{"formula": "Cr4TaW4", "sg": "I4/mmm", "case": "(001) plane strained biaxially by +2%", "xc": "DFT-r2SCAN", "strain along the (001) plane normal [%]": -1.427}
{"formula": "ordered In0.1Ga0.1Al0.8As0.4P0.6", "sg": "Pm", "case": "(001) plane strained biaxially by +1.5%", "xc": "PBEsol+D3(BJ)", "calculated band-gap energy [eV]": 1.4}
{"formula": "O7SnSr3Ti", "sg": "I4mm", "xc": "rigid-ion Morse (force field)", "compression modulus [GPa]": 129}
{"formula": "ordered AgInSe1.25S0.75", "sg": "P1", "case": "(001) plane strained biaxially by -2%", "xc": "DFT-HSE06", "calculated smallest direct gap [eV]": 1.359, "total energy per atom referenced to zero strain [meV per atom]": 4.780, "⟨σ∥⟩ (tension positive) [GPa]": -1.320}
{"formula": "AsGa3In3NP4", "sg": "P1", "xc": "r²SCAN0", "calculated smallest direct gap [eV]": 1.905}
{"formula": "Ge4La2LiNi", "sg": "Amm2", "xc": "SevenNet-0 (machine-learned potential)", "formation enthalpy [eV atom⁻¹]": -0.7}
{"formula": "Cs2CuKRb2Sb2", "sg": "R-3m", "case": "(10-10) plane strained biaxially by +2%", "xc": "DFT-PBEsol", "volume [A^3/atom]": 40}
{"formula": "CrHf2Mn", "sg": "Fm-3m", "xc": "DFT-HSE06", "total magnetic moment per atom [Bohr magnetons per atom]": 0.7}
{"formula": "AlIrLiNb", "sg": "P-42m", "case": "(100) plane strained biaxially by -1.6%", "xc": "DFT-HSE06", "density of states within about 0.4 eV of the Fermi energy [states/eV per atom]": 0.105, "total energy per atom referenced to zero strain [meV per atom]": 6.542, "⟨σ∥⟩ (tension positive) [GPa]": -4.534}
{"formula": "Co4CrGa3", "sg": "P4/mmm", "xc": "DFT (LDA)", "remark": "without LO-TO splitting", "highest optical phonon frequency at Γ [cm⁻¹]": 305}
{"formula": "Mo2Ti2V", "sg": "R-3m", "case": "external pressure of 2 GPa", "xc": "HSE12s", "calculated band-gap energy [eV]": 0.0}
{"formula": "InAlB2P4", "sg": "I-42m", "xc": "B1WC", "volume [A^3/atom]": 16}
{"formula": "ordered Hg0.5Zn0.5Se0.75Te0.25", "sg": "C2", "xc": "DFT-HSE06", "remark": "doubtful: it includes the strain energy of another functional's geometry", "formation enthalpy [eV atom⁻¹]": -0.5}
{"formula": "InBN2", "sg": "R3m", "xc": "DFT-PBEsol", "remark": "without LO-TO splitting", "highest optical phonon frequency at Γ [cm⁻¹]": 1152}
{"formula": "BiO2SbSe", "sg": "Cmmm", "xc": "B3PW91", "calculated smallest direct gap [eV]": 2.082}
{"formula": "ordered GaSe0.5S0.5", "sg": "R3m", "case": "(0001)-plane biaxial strain: +2%, cell clamped out of plane", "xc": "PET-OMat-S+D3(BJ) (machine-learned potential)", "remark": "without LO-TO splitting", "highest optical phonon frequency at Γ [cm⁻¹]": 315, "expt.": "unstrained GaSe0.5S0.5 (alloy, layered hexagonal, P63/mmc): highest zone-centre phonon 340 cm⁻¹ (Raman spectroscopy)"}